crystal; symmetry; case; functional; remark; result; expt.
HfMg₄Se₈Ti; No. 17; -; MACE-MPA-0+D3(BJ) (machine-learned potential); without LO-TO splitting; highest zone-center phonon 288 cm⁻¹; -
CaY; No. 221; uniaxial strain ∥ [110]: -1%; PBEsol; -; "density of states within about 0.2 eV of the Fermi level 1.691 states/eV per atom; mean Fermi velocity 2.314 10⁵ m/s"; -
NbPV; No. 62; -; PBE; -; largest spin moment on one atom 0.000 μB; -
ordered In₀.₅Ga₀.₅Se; No. 187; -; GW (G0W0 from PBE); -; calculated smallest direct gap 1.382 eV; -
Co2Ni2Cu; R3m; -; PBEsol; -; calculated band gap 0.0 eV; -
zincblende HgSe; No. 216; -; PBEsol; without LO-TO splitting; highest zone-center phonon 126 cm⁻¹; highest zone-centre phonon 133 cm⁻¹ (90 K, Raman scattering)
MgN₄Si₂Zn; No. 7; +5.4% [010]/[001] shear strain; HSE06@PBE; -; calculated band gap 4.7 eV; -
FeOs₂Sn; No. 225; -; PET-OMat-S (machine-learned potential); -; "longitudinal speed of sound in a polycrystal 4.648 km/s; transverse speed of sound in a polycrystal 2.263 km/s; elastic Debye temperature 304.8 K"; -
Co4GeSi3; R3; -; PET-OMat-S (machine-learned potential); -; volume 11 Å³ per atom; -
Al₄S₂SeTe; No. 156; -; r²SCAN+D3(BJ); -; calculated smallest direct gap 1.630 eV; -
AlB₂GaN₄; No. 38; -; PBEsol; -; static dielectric constant 10; -
Al₄AsGa₄P₇; No. 156; uniaxial strain ∥ [0001]: -1%; PBEsol; -; mean transverse strain 0.196 %; -
ilmenite-type GeMnO₃; -; uniaxial strain ∥ [0001]: -1.2%; r2SCAN; -; volume 10 Å³ per atom; unstrained GeMnO3 (Pbca): volume 12.20 Å³/atom (diffraction)
BiCoO₂S; No. 25; under an applied pressure of 4.5 GPa; rev-vdW-DF2; -; largest spin moment on one atom 1.579 μB; -
N₂OTi₂Zr; No. 107; under biaxial strain of +1% in the (100) plane; RPBE; -; "density of states within about 0.2 eV of the Fermi level 0.516 states/eV per atom; energy relative to the unstrained cell 2.374 meV/atom; mean in-plane stress, positive in tension 3.255 GPa"; -
Nb4AsP3; P1; -; HSE03; doubtful: the step to a band edge, which was taken from another method's bands, may not hold here; calculated band gap 0.0 eV; -
GaLu3O6; R3; -; PBEsol; -; volume 12 Å³ per atom; -
As₄BaMg₄Sr; No. 164; -; PBE; without LO-TO splitting; highest zone-center phonon 287 cm⁻¹; -
Cl₄Zr; No. 13; uniaxial strain ∥ [010]: -1.5%; PBE+D3(BJ); without LO-TO splitting; highest zone-center phonon 396 cm⁻¹; -
HfO₃Sr; No. 127; uniaxial strain ∥ [110]: +1.5%; HSE06@PBE; -; calculated band gap 5.5 eV; unstrained HfO3Sr (cubic perovskite, Pm-3m): band gap 6.1 eV
Ge₂O₈SiSn; No. 12; under biaxial strain of +3% in the (001) plane; rigid-ion Morse (force field); -; volume 10 Å³ per atom; -
In₃P₂Sb; No. 119; under biaxial strain of -1% in the (110) plane; LDA; doubtful: it includes the strain energy of another functional's geometry; energy relative to the unstrained cell -4.994 meV/atom; -
Cu₄GaIn₃O₈; No. 164; -; BLYP+U; -; calculated band gap 0.8 eV; -
Co₃FePt₂; No. 156; -; LDA; -; "density of states within about 0.4 eV of the Fermi level 1.118 states/eV per atom; spin polarisation near the Fermi level -31.55 %; largest spin moment on one atom 2.728 μB"; -